Task: estimate the hybrid DFT (HSE06) result for BiLa₂Te [#141].
Answer: calculated band gap 0.0 eV

Task: estimate the r²SCAN+U result for the (110) surface of Ni5HfO4(BO3)2 [Pnma].
Answer: ionization potential 5.5 eV

Q: What does the study of a defect (r²SCAN, against HSE06's band edges) give for a La-for-Ba substitution in CaAl2Si2-type As₂BaCd₂ [#164]?
A: The defect's formation energy in mid-gap, under the growth that favours it is -0.03 eV.

Q: What does DFT-PBEsol give for B₄Ta₂V [#71]?
A: The volume is 10 Å³ per atom.

Task: estimate the r²SCANh result for YGa12Al3P16 [I-43m].
Answer: energy of formation -0.6 eV per atom

Q: What does hybrid DFT (HSE06) give for ordered Sr₀.₅Ca₁.₅LaSbO₆ [#1]?
A: The calculated band gap is 5.8 eV.

Task: estimate the DFT (r2SCAN) result for BaAg [Pnma].
Answer: volume 36 Å³ per atom
As measured, it has a volume of 35.86 Å³/atom (diffraction).

Task: estimate the r²SCAN+rVV10 result for ordered BeTe₀.₇₅Se₀.₂₅ [#115].
Answer: share of the equilibrium shape on {001} 0.0 %

Q: What does DFT (r2SCAN) give for the (310) facet of PdRuZr₄ [#97]?
A: The work function is 3.7 eV.

Q: What does r²SCAN+rVV10 give for CuNb₃O₈ [#12]?
A: The energy of formation is -2.5 eV per atom.

Task: estimate the DFT (r2SCAN) result for Ge₂Sb₂Sc₅ [#64] (remark: the magnetic order is undecided).
Answer: largest atomic moment 0.10 μB, magnetisation 0.04 T, size of the spin polarisation at Fermi level 30 % and lead of parallel spins over the best other order 0.0 meV per magnetic atom

Q: What does r²SCAN+rVV10 give for Au₃Ba₂Sr₂ [#199]?
A: The density is 7.42 g/cm³, the energy above competing phases is 25 meV/atom, the cohesive energy is 3.49 eV/atom and the states at Fermi level is 0.66 per eV per atom.

Task: estimate the r²SCAN+rVV10 result for the (132̄) facet of N₃W₂ [#8].
Answer: surface energy 3.0 J/m²

Q: What does r²SCAN+rVV10 give for O₂Rb₅ [#15]?
A: The bulk modulus is 6 GPa.

Q: What does r²SCAN+D4 give for AlGeTe₃ [#162]?
A: The calculated band gap is 1.4 eV.

Task: estimate the r²SCAN, against HSE06's band edges result for a K-for-Sr substitution in Ruddlesden–Popper O₇Sr₃Ti₂.
Answer: defect's donor level, below the conduction-band bottom 2.81 eV, defect's acceptor level, above the valence-band top 0.63 eV and defect's deepest level, from the nearer band edge 0.63 eV

Task: estimate the hybrid DFT (HSE06) result for InSb₃Te₆ [#166].
Answer: calculated band gap 0.0 eV

Q: What does r²SCAN+rVV10, against HSE06's band edges give for interstitial H in C2Te2F6 [P21/c]?
A: The defect's deepest level, from the nearer band edge is 1.24 eV, the defect's donor level, below the conduction-band bottom is 3.24 eV, the defect's acceptor level, above the valence-band top is 2.19 eV and the formation energy of interstitial H⁺ at the valence-band top is 0.29 eV.

Task: estimate the DFT (r2SCAN) result for the (101) facet of GaPtY [#62].
Answer: surface energy 1.2 J/m²

Task: estimate the DFT (r2SCAN) result for the (001) facet of Ba₇In₃O₂ [#139].
Answer: surface energy 0.2 J/m²

Task: estimate the DFT (r2SCAN) result for Ni14Pt2Si16Cl [P1] (no spin).
Answer: volume 13 Å³ per atom

Q: What does r²SCAN+rVV10 give for GeS₄Sr₃ [#31]?
A: The energy of formation is -1.9 eV per atom.

Task: estimate the harmonic phonons (r²SCAN+U, with PBEsol+U's Born charges) result for monoclinic CuO.
Answer: lowest optical phonon at Γ (negative if imaginary) by r2SCAN+U 164 cm⁻¹, highest phonon at Γ without the LO shift by r2SCAN+U 648 cm⁻¹, lowest phonon among the waves that double the cell (negative if imaginary) by r2SCAN+U 29 cm⁻¹, most imaginary phonon (negative, or 0 if there is none) by r2SCAN+U 0 cm⁻¹, top of the phonon spectrum by r2SCAN+U 648 cm⁻¹ and mean phonon frequency by r2SCAN+U 337 cm⁻¹
In experiments on it, the highest zone-centre phonon is 633.5 cm⁻¹ (monoclinic tenorite, powder, in situ Raman).

Q: What does r²SCAN+rVV10 give for BaO₄Pb₃ [#190]?
A: The calculated band gap is 2.4 eV.